When the neutral P vacancy in Cu5PdBaP2 (space group P4/mmm) (36-atom cell, from the pure elements) is calculated with HSE06 (remark: doubtful: it includes the strain energy of another functional's geometry), the formation energy is 1.86 eV.
When a Sb-for-Ge substitution in Al2AuBaGe (space group I4mm) (1 in 5) is calculated with optB88-vdW (remark: doubtful: it includes the strain energy of another functional's geometry), the substitution energy is -0.07 eV.
When a Sr-for-Ba substitution in InOsBa2O6 (space group Fm-3m) (1 in 8) is calculated with SCAN0 (remark: not the ground state), the calculated widest gap near the Fermi level is 3.507 eV, the calculated gap between filled and empty levels is 3.507 eV, the net spin moment of the cell is 12 μB and the largest spin moment on one atom is 2.212 μB.
We ran HSE06 on the neutral Ga vacancy (12-fold site) in Ga5IrSc3 (space group P31m) (27-atom cell, from the pure elements) (remark: doubtful: it includes the strain energy of another functional's geometry) and found that its formation energy is 2.81 eV.
When the (101) Pb2Lu surface (space group I4/mmm) (7.3 Å film) is calculated with r2SCAN, the density of states within about 0.2 eV of the Fermi level is 0.815 states/eV per atom.
When SrBiBS4 (space group C2/m) is calculated with PET-MAD-S 1.6+D3(BJ) (machine-learned potential), the formation energy is -1.15 eV/atom.
When NbYbO4 (space group I4_1/amd) is calculated with PBEsol, the bulk modulus is 147 GPa.
We ran PBEsol on La on a lattice site (12-fold site) in A15 W (6.25% La) and found that its density of states within about 0.4 eV of the Fermi level is 0.672 states/eV per atom.
When InCo4O8 (space group F-43m) is calculated with PET-OMat-S (machine-learned potential), the lowest optical phonon at the zone centre (negative if imaginary) is 154.6 cm⁻¹.
Experimentally, undoped GaLaO3 (Pnma) has a band gap of 4.4 eV. When an Y-for-La substitution in orthorhombic GaLaO3 (space group Pnma) (12.5% Y) is calculated with B3PW91, the calculated widest gap near the Fermi level is 5.704 eV and the calculated gap between filled and empty levels is 5.704 eV.
When a Cd-for-Mg substitution in Au2MgCaBa (space group I-4m2) (1 in 5) is calculated with HSE06, the density of states within about 0.4 eV of the Fermi level is 0.522 states/eV per atom.
We ran HSE06 on the (110) Bi2SeO6 surface (space group Ccce) (8.0 Å film) and found that its surface energy is 0.15 J/m2.
When neutral H in an interstitial position in Hf3P (space group Cmcm) (24-atom cell, Hf-rich) is calculated with r2SCAN+SOC (remark: doubtful: it includes the strain energy of another functional's geometry), the formation energy is -0.52 eV.
We ran v2-sregTM on a slab cut parallel to the (001) plane of In2PdLa (about 11 Å thick) and found that its work function is 3.94 eV.
When a Zn-for-Pd substitution in PdCoY2C (space group P4/mmm) (1 in 6) is calculated with PBEsol, the substitution energy is 0.75 eV.
When Fe3RuTa2 (space group P6_3/mmc) is calculated with PBEsol, the density of states within about 0.4 eV of the Fermi level is 1.220 states/eV per atom, the spin polarisation near the Fermi level is -3.36 % and the largest spin moment on one atom is 0.463 μB.
When a Ti-for-Ta substitution (site 1 of 2) in V2Ta3CN4 (space group P-6m2) (1 in 12) is calculated with r2SCAN+D3(BJ), the substitution energy is -0.41 eV.
When a Co-for-Ni substitution (next to 4 Ni and 8 Pt) in PtNi (space group C2/m) (1 in 16) is calculated with r2SCAN+rVV10, the density of states within about 0.4 eV of the Fermi level is 0.998 states/eV per atom, the spin polarisation near the Fermi level is -54.23 %, the net spin moment of the cell is 20.04 μB and the largest spin moment on one atom is 2.182 μB.
When the (110) surface of BaZn2 (space group Imma) (10.5 Å film) is calculated with HISS, the density of states within about 0.2 eV of the Fermi level is 0.487 states/eV per atom.
When a neutral native Cs interstitial in Mg4CsPAs2 (space group P4/mmm) (32-atom cell) is calculated with HSE06, the calculated widest gap near the Fermi level is 1.406 eV and the calculated gap between filled and empty levels is 0.000 eV.
We ran SOGGA on a Bi-for-W substitution (site 5 of 6) in MoW12Ta3 (space group C2/m) (1 in 36) and found that its density of states within about 0.4 eV of the Fermi level is 0.426 states/eV per atom.
When a Se-for-As substitution in AlGaNAs (space group P222_1) (1 in 8) is calculated with HSE06, the density of states within about 0.4 eV of the Fermi level is 0.058 states/eV per atom.
When the neutral Se vacancy (site 3 of 5) in ordered Hf0.2Zr0.8Se2 (space group C2/m) (30-atom cell, from the pure elements) is calculated with optB88-vdW (remark: doubtful: it includes the strain energy of another functional's geometry), the formation energy is 3.19 eV.
We ran r2SCAN on TiAgCu3Te4 (space group I222) and found that its onset of strong absorption (10 per μm) is 1.461 eV, its reflectance at 589 nm is 45.38 %, its refractive index at 589 nm is 3.689, its extinction coefficient at 589 nm is 2.243, its refractive index at 193 nm is 1.885 and its extinction coefficient at 193 nm is 1.796.